With PBEsol, we obtain for TlCl (Cmcm) (+0.5% biaxial strain in the (100) plane) a V/N of 29.2 Å3/atom. As measured, unstrained TlCl (Pm-3m) has a volume of 29.68 Å³/atom (diffraction). With modified Tersoff (force field), we obtain for hexagonal diamond Si (P63/mmc) (-1.5% biaxial strain in the (0001) plane) a V/N of 19.6 Å3/atom. Measurements on unstrained Si (Fd-3m) find a volume of 20.02 Å³/atom (diffraction).